At the HSE06 hybrid DFT level, MoVHf₃C₅ (Cm) (lattice parameters set to Ti₃VMoC₅ values) shows a calculated band gap of 0.00 eV.
At the DFT (PBEsol) level, FeMnGe₂ (P4/mmm) shows a c12 of 176.5 GPa, a c13 of 137.6 GPa, a c33 of 313.7 GPa, a c44 of 35.68 GPa, a maximum site-projected spin moment of 0.836 μ_B and a Poisson's ratio (Voigt–Reuss–Hill average) of 0.375.
According to r2SCAN meta-GGA, Nb₂MoC (Cmcm) has an average DOS within approximately ±0.2 eV of the Fermi level of 0.573 states/eV per atom.
According to HSE06+D3(BJ), WTiS₂Se₂ (P3̄m1) has a calculated band gap of 0.00 eV.
At the DFT (PBEsol) level, PdIrLa (Imma) shows an average DOS within approximately ±0.2 eV of the Fermi level of 0.645 states/eV per atom.
According to r2SCAN meta-GGA, Ru₄Cr (I4/m) (remark: doubtful: it includes the strain energy of another functional's geometry) has a formation energy from the elements of 0.20 eV atom⁻¹.
According to DFT (PBEsol), Co₃RhP (Pm3̄m) has an average DOS within approximately ±0.2 eV of the Fermi level of 1.714 states/eV per atom, a spin polarisation near the Fermi level of -64.85 %, a c11 of 382.0 GPa, a c12 of 54.20 GPa, a c44 of -13.81 GPa and a maximum site-projected spin moment of 1.327 μ_B.
According to PET-OMat-S (machine-learned potential), CuP₂MoSe₆ (C2/c) (remark: doubtful: it includes the strain energy of another functional's geometry) has a formation energy from the elements of -0.11 eV atom⁻¹.
At the EAM (force field) level, W2MoCo (R-3m) shows a Voigt–Reuss–Hill shear modulus of 52.18 GPa, a Young's modulus (Voigt–Reuss–Hill average) of 141.9 GPa, a c11 of 255.9 GPa, a c12 of 133.7 GPa, a c13 of 111.3 GPa and a c33 of 293.5 GPa.
According to PET-OMAD-S (machine-learned potential), ordered AlP₀.₈As₀.₂ (R3̄m) has a bulk modulus B0 of 101 GPa.
According to r2SCAN meta-GGA, AgLuS₂ (I4₁md) has a harmonic average of the effective mass of holes over crystal directions of 0.560 m_0.
According to MACE-MPA-0 (machine-learned potential), LaP₂ (Fm3̄m) (remark: without LO-TO splitting) has a highest Γ-point phonon frequency of 200 cm^-1.
At the DD-RSH-CAM level, TiBa₂O₄ (I4/mmm) shows a calculated band gap of 4.48 eV.
According to DFT (PBEsol), LaBi2 (Pnma) has a ρ of 9.997 g/cm3, a mean nearest-neighbor separation of 3.295 Å, a lattice parameter a of 6.925 Å, a cell parameter along the b axis of 4.824 Å, a c of 11.07 Å and a minimum nearest-neighbour distance for Bi of 3.289 Å.
When HgSe (sphalerite, F-43m) is measured, the formation enthalpy is -58.6 kJ/mol. According to DFT-LDA, rock-salt HgSe (Fm-3m) (started as I4/mmm) has a formation energy from the elements of -0.12 eV atom⁻¹.
In experiments on unstrained Au2U (P6/mmm), the ordered moment is 1 μB (for U, 2 K, magnetometry and neutron diffraction). At the r2SCAN meta-GGA level, Au₂U (Cmmm) (under biaxial strain of +3% in the (001) plane) shows an average DOS within approximately ±0.4 eV of the Fermi level of 0.880 states/eV per atom, a maximum site-projected spin moment of 2.758 μ_B, an E_strain of 27.87 meV per atom and a ⟨σ∥⟩ (tension positive) of 6.932 GPa.
At the r2SCAN meta-GGA level, HgAg₂GeO₄ (Ama2) shows a formation energy from the elements of -0.77 eV atom⁻¹.
According to TASK, LiICl₂ (P6₃/mmc) has a median optical excitation energy of 8.795 eV.
At the MACE-MPA-0 (machine-learned potential) level, AlAu₆Ru (P4/mmm) (remark: doubtful: it relaxed to a cell whose proportions differ from the given one's by over 8%) shows a mean atomic volume of 17.1 Å^3/atom.
At the DFT (PBEsol) level, Ag3AuS2 (R32) (remark: without LO-TO splitting) shows a highest Γ-point phonon frequency of 345 cm^-1.
According to CHGNet 0.3.0 (machine-learned potential), GaW₃C₂ (P6₃/mmc) has a mean atomic volume of 12.6 Å^3/atom.
At the rVV10 level, PtHfS₂Se₂ (Cm) shows a formation energy from the elements of -0.88 eV atom⁻¹.
According to MACE-MPA-0 (machine-learned potential), Sn₂Co₂Ni (Pmma) has a min. optical phonon freq. at Γ (imag. as negative) of 71.02 cm^-1.
At the MS-PBEl level, CoAuO₂ (P6₃/mmc) shows a mean atomic volume of 11.1 Å^3/atom.
At the DFT (PBEsol) level, A15 IrV₃ (under biaxial strain of +1.2% in the (110) plane) shows an E_strain of 5.129 meV per atom and a ⟨σ∥⟩ (tension positive) of 5.233 GPa.
At the rVV10 level, C₆H₁₂N₂S₄ (P1̄) (pressurized to 1 GPa) shows a harmonic average of the effective mass of holes over crystal directions of 1.758 m_0.
According to DFT (PBEsol), La12NiAuIn4 (P-62m) has a formation energy from the elements of -0.38 eV atom⁻¹.
At the AM05 level, Lu₃LaAs₄ (Cmmm) shows a calculated band gap of 0.00 eV.
At the r2SCAN meta-GGA level, Co₄Zr₃Ge₂Si₂ (Immm) shows a lattice parameter a of 3.777 Å, a cell parameter along the b axis of 6.496 Å, a c of 12.83 Å, a ρ of 7.498 g/cm3 and a mean nearest-neighbor separation of 2.453 Å.
According to HSE06 hybrid DFT, ScIn₃O₆ (R3̄) ([112̄0], [0001] shear strain component = +1.8%) has a calculated minimum direct band gap of 3.642 eV.
According to MACE-MPA-0 (machine-learned potential), Au2HgSnS2Te2 (Fmm2) has a formation energy from the elements of -0.11 eV atom⁻¹.
Experiment gives TiNiO3 (R-3) a saturation moment per atom of 0.446 μB (in a saturating field, 1.5 K, pulsed-field magnetisation). According to DFT (PBEsol), TiNiO₃ (R32) (R32 ordering, 75% unlike pairs) has a magnetization M of 0.40 Bohr magnetons per atom.